| Compound | Space group | Case | Method | Remark | Result | experimental value |
|---|---|---|---|---|---|---|
| C₅HfTa₄ | No. 12 | uniaxial ε_[010] = -2.4%, ε⊥ = 0 | PET-MAD-S 1.6 (machine-learned potential) | - | energy relative to the unstrained structure 9.336 meV per atom; uniaxial stress (+ tensile, − compressive) -11.18 GPa | - |
| GeS | No. 63 | - | SevenNet-0 (machine-learned potential) | doubtful: it includes the strain energy of another functional's geometry | heat of formation -0.23 eV per atom | GeS (orthorhombic, Pnma): formation enthalpy = -0.358 eV/atom |
| CdO₂Zn | No. 156 | +2.25% equibiaxial strain in (0001) | HSE06 | - | theoretical electronic band gap 1.48 eV | - |
| Ga₄PbSi | No. 160 | +1% axial strain in the [0001] direction | PBEsol | - | mean transverse strain ε_trans -0.359 % | - |
| WC-type CMo | - | - | PBE | - | lattice parameter along the a axis 2.917 Å; lattice parameter c 2.828 Å; crystallographic density Dx 8.605 g/cm^3; average nearest-neighbor distance 2.199 Å; shortest C nearest-neighbour distance 2.199 Å; distance from C to its farthest first-shell neighbor 2.199 Å | a = 2.91 Å (γ, hP2), density = 8.774 g/cm³ (WC type, 298 K, theoretical, from lattice constants) |
| GaInSe₂ | No. 187 | - | PBE+D3(BJ) | - | c33 37.13 GPa; c44 8.36 GPa; VRH Poisson's ratio 0.264 | - |
| FMgNZn | No. 156 | - | SevenNet-0 (machine-learned potential) | - | V/N 14.1 A^3/atom | - |
| TiMo3Se3Te5 | P3m1 | +1.5% biaxial strain in the (0001) plane | rev-vdW-DF2 | - | V/N 24.3 A^3/atom | - |
| Te₅Tl₂ | No. 87 | - | PBE | - | theoretical electronic band gap 0.30 eV | - |
| Fe₂MnNi | No. 123 | -2% axial strain in the [001] direction | MEAM (force field) | - | V/N 11.8 A^3/atom | - |
| diamond cubic Sn | - | - | PBE | - | V/N 36.8 A^3/atom | volume = 34.19 Å³/atom (diffraction) |
| N₅Ti₈ | No. 115 | +0.75% equibiaxial strain in (100) | PBEsol | - | V/N 11.4 A^3/atom | - |
| AlP | No. 187 | - | SevenNet-l3i5 (machine-learned potential) | - | V/N 16.7 A^3/atom | - |
| C₃Nb₂W | No. 164 | -1% equibiaxial strain in (0001) | PBE | - | strain perpendicular to the (0001) plane 0.845 % | - |
| θ-Al2O3 | C2/m | +1% biaxial strain in the (001) plane | revPBE+D3(BJ) | - | V/N 9.5 A^3/atom | unstrained Al2O3 (C2/m): volume = 9.37 Å³/atom (diffraction) |
| NbO₆RuSr₂ | No. 87 | -0.75% equibiaxial strain in (001) | r²SCAN | - | total magnetic moment per atom 0.10 μB/atom | - |
| InYAl2N4 | P-42m | - | SevenNet-0 (machine-learned potential) | - | c44 66.85 GPa; VRH Poisson's ratio 0.327; polycrystalline P-wave velocity 6.855 km/s; transverse acoustic velocity vT in polycrystalline form 3.474 km/s; Debye characteristic temperature from elastic data 483.4 K | - |
| tetragonal F₂Sn | - | - | r²SCAN | doubtful: it includes the strain energy of another functional's geometry | heat of formation -2.40 eV per atom | F2Sn (monoclinic, C2/c): formation enthalpy = -649 kJ/mol |
| Sc2GaN3 | I4/mmm | -3.6% uniaxial strain along [001] | r²SCAN | - | V/N 10.8 A^3/atom | - |
| AuBi₃ | No. 123 | external pressure of 4 GPa | PBE | - | near-Fermi-level density of states (DOS, window half-width ≈ 0.2 eV) 0.446 states/eV per atom; Fermi-surface average of vF 11.25 10⁵ m/s | - |
| MoSi₆W₂ | No. 69 | +1.5% axial strain in the [001] direction | PBEsol | - | V/N 13.5 A^3/atom | - |
| Ga2AlP2As | P3m1 | -2.4% biaxial strain in the (0001) plane | PBEsol | - | harmonic mean of the directional hole effective masses 0.220 m0 | - |
| InGa5PSb5 | Pmm2 | - | optB88-vdW | - | theoretical electronic band gap 0.00 eV | - |
| ScNiP | F-43m | - | PBEsol | - | VRH Poisson's ratio 0.271; polycrystalline P-wave velocity 6.969 km/s; transverse acoustic velocity vT in polycrystalline form 3.904 km/s; Debye characteristic temperature from elastic data 527.3 K | - |